Computed values

crystal; symmetry; case; theory; remark; result; experiment
orthorhombic Bi2Se3; -; biaxially strained by -1.5% in the (001) plane; r²SCAN; -; "hole mass (harmonic mean over directions) 0.958 m_e; energy relative to the unstrained cell 2.250 meV/atom; mean in-plane stress, positive in tension -0.804 GPa"; unstrained Bi2Se3 (R-3m): hole mass 0.12 m_e
In5As3S3; #25; -; GGA-PBEsol; doubtful: the gap is so narrow that the bands may be inverted; hole mass (harmonic mean over directions) 0.094 m_e; -
Kr; P63/mmc; +2% uniaxial strain along [1-100], other dimensions held; rVV10; -; hole mass (harmonic mean over directions) 1.819 m_e; -
C3H12AlN; #160; -; mBJ; doubtful; hole mass (harmonic mean over directions) 7.112 m_e; -
CI3F; #62; -; r²SCAN+rVV10; doubtful; hole mass (harmonic mean over directions) 1.107 m_e; -
AgC2N3; Cmcm; -; r²SCAN; doubtful; hole mass (harmonic mean over directions) 1.114 m_e; -
C6H9AlF3NO; #14; -; vdW-DF-C09; doubtful; hole mass (harmonic mean over directions) 2.664 m_e; -
silver aluminum oxide (AgAlO2); #194; [0001]–[11-20] shear strain: +6.75%; AM05; doubtful; hole mass (harmonic mean over directions) 3.986 m_e; -
C22H14N2; P21/c; at 4 GPa; TASK; -; hole mass (harmonic mean over directions) 1.877 m_e; -
1T-PtS2; -; biaxially strained by +3% in the (10-10) plane; r²SCAN+D3(BJ); -; "hole mass (harmonic mean over directions) 0.507 m_e; energy relative to the unstrained cell 11.70 meV/atom; mean in-plane stress, positive in tension 3.269 GPa"; -
lead cadmium zinc selenide (PbCd2ZnSe4); #8; -; SCAN+rVV10; -; hole mass (harmonic mean over directions) 0.465 m_e; -
Cs2NiTeO6; #164; -; r²SCAN; doubtful: two programs disagree under PBEsol; hole mass (harmonic mean over directions) 5.325 m_e; -
Pb2Cd2SSe3; #8; -; r²SCAN; -; hole mass (harmonic mean over directions) 0.498 m_e; -
Hf3ZrO8; Cmmm; -; GGA-PBEsol; doubtful; hole mass (harmonic mean over directions) 0.763 m_e; -
PbSbSe2I; #12; at 6 gigapascals; r²SCAN; -; hole mass (harmonic mean over directions) 0.430 m_e; -
Rb2SnH5F; #107; +1.5% [100] uniaxial strain; GGA-PBEsol; -; "hole mass (harmonic mean over directions) 0.970 m_e; median energy of the optical transitions 7.086 eV; energy relative to the unstrained cell 0.162 meV/atom; uniaxial stress, positive in tension 0.301 GPa"; -
C13H10N4O5; #5; biaxially strained by +1.5% in the (010) plane; r²SCAN+D3(BJ); doubtful; hole mass (harmonic mean over directions) 4.365 m_e; -
K2TeI6; #87; same cell size and shape as K2TeAt6; DFT-LDA; -; hole mass (harmonic mean over directions) 0.972 m_e; -
GeTiO3; #99; at 16 gigapascals; OFR2; -; hole mass (harmonic mean over directions) 0.513 m_e; -
strontium calcium gallium oxide (SrCa2Ga4O9); #155; same cell size and shape as SrCa2In4O9; GGA-PBEsol; -; hole mass (harmonic mean over directions) 2.246 m_e; -
lutetium niobium oxide (Lu3NbO7); #62; -; mBEEF; -; hole mass (harmonic mean over directions) 1.893 m_e; -
aluminum zirconium titanium oxide (Al4ZrTi2O12); #148; uniaxial [11-20] strain of +3%, laterally clamped; GGA-PBEsol; doubtful; hole mass (harmonic mean over directions) 1.388 m_e; -
BaBiCuSe3; Cmcm; -; HLE16; -; hole mass (harmonic mean over directions) 2.208 m_e; -
strontium tantalum oxide (SrTa2O6); #123; biaxially strained by -1% in the (001) plane; GGA-PBEsol; doubtful; hole mass (harmonic mean over directions) 1.385 m_e; -
α-Ga2O3; #167; -; GGA-PBEsol; -; hole mass (harmonic mean over directions) 1.361 m_e; -
Na2H4InO4F; #129; -; DFT-LDA; doubtful; hole mass (harmonic mean over directions) 4.694 m_e; -
MgCu2SiS4; #31; biaxially strained by -0.75% in the (100) plane; GGA-PBEsol; -; "hole mass (harmonic mean over directions) 0.735 m_e; energy relative to the unstrained cell 0.877 meV/atom; mean in-plane stress, positive in tension -0.938 GPa"; -
C2Br3N; #36; at 3 gigapascals; r²SCAN; -; hole mass (harmonic mean over directions) 1.252 m_e; -
β-SnSe; #63; biaxially strained by +1.5% in the (001) plane; AK13; -; hole mass (harmonic mean over directions) 0.141 m_e; unstrained SnSe (orthorhombic, Pnma): hole mass 0.15 m_e (density-of-states)
C20H28O4; #2; -; r²SCAN+D3(BJ); doubtful; hole mass (harmonic mean over directions) 5.375 m_e; -
ordered Sr0.5Ca0.5S2; #125; -; GGA-PBEsol; -; "hole mass (harmonic mean over directions) 0.464 m_e; shear modulus (Hill average) 34.62 GPa; Young's modulus (Hill average) 86.65 GPa; elastic constant C11 95.99 GPa; elastic constant C12 60.87 GPa"; -
tungsten selenide (WSe2); #187; at 1.5 gigapascals; MS-PBEl; -; hole mass (harmonic mean over directions) 0.917 m_e; WSe2 (2H (Bernal-stacked) bilayer, P63/mmc): hole mass 0.38 m_e (few layers, 2 layers, scanning SET compressibility)